First-principles data

Within SCAN, ordered Sn<sub>0.25</sub>Si<sub>0.125</sub>Ge<sub>0.625</sub> in Cm, No. 8 (remark: doubtful: it includes the strain energy of another functional's geometry) is found to have an energy relative to the composition-weighted average of SnSi<sub>3</sub> and SnGe<sub>3</sub> in their Cm forms of -0.164 meV/atom.
Within r²SCAN, Fr6H2Br3Cl in Cm is found to have an effective mass of electrons of 0.44 m_0.
Within PBE0, K<sub>2</sub>TeCl<sub>4</sub> in I4/mmm, No. 139 is found to have a calculated smallest direct gap of 3.964 eV.
Ga<sub>2</sub>AlN<sub>2</sub>P in Imm2, No. 44 (+2.4% biaxial strain parallel to (001), zero out-of-plane strain) was studied in optB88-vdW, where its calculated band gap E<sub>g</sub> equals 0.20 eV.
cinnabar (HgS) in P3221 (-0.8% biaxial strain in the (11-20) plane) was studied in r2SCAN+D4+SOC, where its volume per atom equals 24.2 Å³/atom. Measurements on unstrained HgS (P3221) find a volume of 23.55 Å³/atom (diffraction).
Within PBEsol, GaAsS3Se in No. 1 is found to have a volume per atom of 24.0 Å³/atom.
Within r²SCAN, Hf<sub>3</sub>ZrO in Pm-3m, No. 221 is found to have a ΔE<sub>f</sub> of -1.16 eV/atom.
delafossite PtCoO<sub>2</sub> was studied in PBEsol, where its bulk elastic modulus equals 268 GPa.
Within SevenNet-l3i5 (machine-learned potential), Sn3Si2 in Imm2 (+0.5% uniaxial strain along [010]) (remark: without LO-TO splitting) is found to have a highest optical phonon frequency at Γ of 404 1/cm.
Cd<sub>2</sub>SnPbGe<sub>2</sub>P<sub>2</sub>As<sub>2</sub> in P1, No. 1 was studied in MACE-MPA-0 (machine-learned potential), where its lowest zone-center optical phonon frequency (negative if imaginary) equals 29.34 1/cm.
CaMg<sub>5</sub>Se<sub>6</sub> in C2/m, No. 12 (under 4 GPa pressure) was studied in PBEsol, where its static dielectric constant κ equals 14.5.
Nb<sub>2</sub>Mo<sub>2</sub>CN<sub>3</sub> in Pm, No. 6 was studied in r²SCAN, where its D(E) averaged from about 0.2 eV below to about 0.2 eV above E<sub>F</sub> equals 0.244 states/eV per atom.
Cd<sub>4</sub>S<sub>2</sub>SeTe in Amm2, No. 38 was studied in LDA, where its calculated smallest direct gap equals 0.224 eV.
Within r²SCAN, Pd<sub>4</sub>Ag<sub>3</sub> in I4/mmm, No. 139 (fixed Au<sub>4</sub>Ag<sub>3</sub> cell) is found to have a ⟨d<sub>NN</sub>⟩ of 2.862 Å and a ⟨d⟩ from the Pd site to its 12 NNs of 2.886 Å.
PtS in P42/mmc (-0.5% uniaxial strain along [100]) was studied in HSE06 (remark: without LO-TO splitting), where its highest optical phonon frequency at Γ equals 481 1/cm.
ordered Mg<sub>0.5</sub>Hg<sub>0.5</sub>S in R-3m, No. 166 was studied in r²SCAN, where its effective mass of electrons equals 0.29 m_0.
Pt<sub>3</sub>NbSe<sub>2</sub>Te<sub>6</sub> in P3m1, No. 156 was studied in HSE06, where its D(E) averaged from about 0.4 eV below to about 0.4 eV above E<sub>F</sub> equals 0.440 states/eV per atom.
ScZr<sub>5</sub> in P-62m, No. 189 was studied in PET-OMAD-S (machine-learned potential) (remark: without LO-TO splitting), where its highest optical phonon frequency at Γ equals 213 1/cm.
Within MACE-MPA-0 (machine-learned potential), Zr<sub>4</sub>AsN<sub>2</sub>S in P-6m2, No. 187 is found to have a volume per atom of 15.7 Å³/atom.
Pb<sub>3</sub>SiO<sub>8</sub> in Cmmm, No. 65 (fixed Sn<sub>3</sub>SiO<sub>8</sub> cell) was studied in r²SCAN, where its ⟨d<sub>NN</sub>⟩ equals 1.873 Å and its ⟨d⟩ from the Pb site to its 6 NNs equals 2.083 Å.
AgTl<sub>4</sub>AlSe<sub>8</sub> in P-42m, No. 111 was studied in SevenNet-l3i5 (machine-learned potential), where its G<sub>VRH</sub> equals 7.24 GPa, its Young's modulus (Voigt–Reuss–Hill average) equals 19.34 GPa, its c<sub>11</sub> equals 28.45 GPa, its c<sub>12</sub> equals 17.35 GPa, its c<sub>13</sub> equals 16.57 GPa and its c<sub>33</sub> equals 21.53 GPa.
ZrNiSi in P4/nmm was studied in HISS+SOC, where its calculated band gap E<sub>g</sub> equals 0.00 eV.
Within HISS+SOC, AgMgInS<sub>3</sub> in Cm, No. 8 is found to have a calculated band gap E<sub>g</sub> of 2.30 eV.
SrHfPd2Al in I-4m2 was studied in r²SCAN, where its ΔE<sub>f</sub> equals -0.61 eV/atom.
ZnCdSn2P2As2 in C2 (+2% uniaxial strain along [001]) was studied in r²SCAN, where its largest Sn–ligand distance in the first coordination shell equals 2.616 Å and its mean transverse strain ε<sub>trans</sub> equals -0.670 %.
Within HSE06, InGa<sub>4</sub>PAs<sub>4</sub> in Cm, No. 8 is found to have a maximum zone-centre vibrational frequency of the computational cell of 353.7 1/cm.
Within PET-OMAD-S (machine-learned potential), CdAl<sub>4</sub>P<sub>4</sub>Se in R3m, No. 160 is found to have a c<sub>44</sub> of 32.93 GPa, a Hill-averaged Poisson ratio of 0.289, a longitudinal sound velocity v<sub>l</sub> (polycrystalline) of 6.229 km/s, a polycrystalline shear wave velocity of 3.392 km/s and a Debye temperature derived from elastic moduli of 404.1 K.
Within OFR2, WMoSn in I4/mmm (at 4.5 GPa) is found to have a volume per atom of 18.0 Å³/atom.
TlCuTe in P4/nmm, No. 129 was studied in r2SCAN+rVV10 (remark: without LO-TO splitting), where its highest optical phonon frequency at Γ equals 137 1/cm.
Co<sub>4</sub>PtAl<sub>5</sub> in P4/mmm, No. 123 (sheared by +1.12% between the [110] and [001] axes) was studied in PBEsol, where its lowest zone-center optical phonon frequency (negative if imaginary) equals 61.99 1/cm.
Within r2SCAN+SOC, Rb4PbP2 in R-3m is found to have a D(E) averaged from about 0.2 eV below to about 0.2 eV above E<sub>F</sub> of 1.137 states/eV per atom.
Within PBEsol, Na2SnSTe2 in P3m1 is found to have a ΔE<sub>f</sub> of -0.54 eV/atom.